Simulation summary

## trigonal ordered KPbP0.5Sb0.5 [#156]
DFT (PBEsol) results
remark: doubtful: the gap is so narrow that the bands may be inverted
electron effective mass m*: 0.26 m₀

## A-type lutetium sesquioxide [#164]
DFT (PBEsol) results
second-order elastic constant C12: 158.2 GPa
second-order elastic constant C13: 110.9 GPa
second-order elastic constant C33: 199.6 GPa
second-order elastic constant C44: 88.50 GPa

## rhombohedral C5 Nb1 Ta2 W2 [#166], at 2.5 gigapascals
DFT (PBE) results
cell volume per atom: 10.9 Å^3/atom

## TiCoCu2 [P4mm], at 6 GPa
DFT (PBEsol) results
density of states at the Fermi energy: 0.453 states/eV per atom

## CoCuSn2 [P-6m2], -2% uniaxial strain along [11-20]
DFT-LDA results
cell volume per atom: 16.8 Å^3/atom

## TaPt2Si3 [Pmc21]
LAK results
density of electronic states g(E) within roughly 0.4 eV on either side of the Fermi level: 0.272 states/eV per atom

## fcc yttrium(II) hydride
DFT (PBEsol) results
cell volume per atom: 11.4 Å^3/atom
experimental value: volume = 11.71 Å³/atom (diffraction)

## monoclinic ordered Sb2S1.5Te1.5 [#12]
optB86b-vdW results
heat of formation: -0.20 eV per atom

## monoclinic ordered Sn0.5Ge1.5SiN4 [#6], under biaxial strain of +0.5% in the (010) plane
DFT (PBE) results
strain energy Es: 0.654 meV/atom
average in-plane stress (tensile positive): 1.861 GPa

## tetragonal ordered Sn0.1Si0.9 [#119]
GFN1-xTB (tight binding) results
electron effective mass m*: 0.45 m₀

## monoclinic ordered Sn1.5Ge0.5SiN4 [#6], under biaxial strain of +1% in the (001) plane
DFT (PBEsol) results
electron effective mass m*: 0.24 m₀

## rhombohedral Ag (metallic silver) [#166]
DFT (PBE) results
cell volume per atom: 17.8 Å^3/atom
experimental value: Ag (Fm-3m): volume = 16.87 Å³/atom (diffraction)

## rock-salt tantalum(IV) carbide [#225]
MS2 results
bulk modulus: 348 GPa
experimental value: bulk modulus = 330 GPa (298 K, isothermal)

## face-centered cubic copper
r2SCAN meta-GGA results
density of electronic states g(E) within roughly 0.2 eV on either side of the Fermi level: 0.283 states/eV per atom
Fermi velocity averaged over the Fermi surface: 11.53 10⁵ m/s
modulus of rigidity (Hill average): 57.07 GPa
Young's modulus (Voigt–Reuss–Hill average): 153.1 GPa
second-order elastic constant C11: 198.2 GPa
second-order elastic constant C12: 142.0 GPa
experimental value: shear modulus = 44.1 GPa (fcc, polycrystal, annealed bar), Young's modulus = 117 GPa (bulk material), C11 = 170.2 GPa (single crystal), C12 = 121 GPa (fcc, single crystal)

## trigonal Re1 S4 Sn1 [#156], at 1.5 gigapascals
rev-vdW-DF2 results
net magnetization: 0.14 μB per atom

## rhombohedral Co1 Mg1 O6 Ti2 [#146]
DFT (PBE) results
remark: doubtful
electron effective mass m*: 5.96 m₀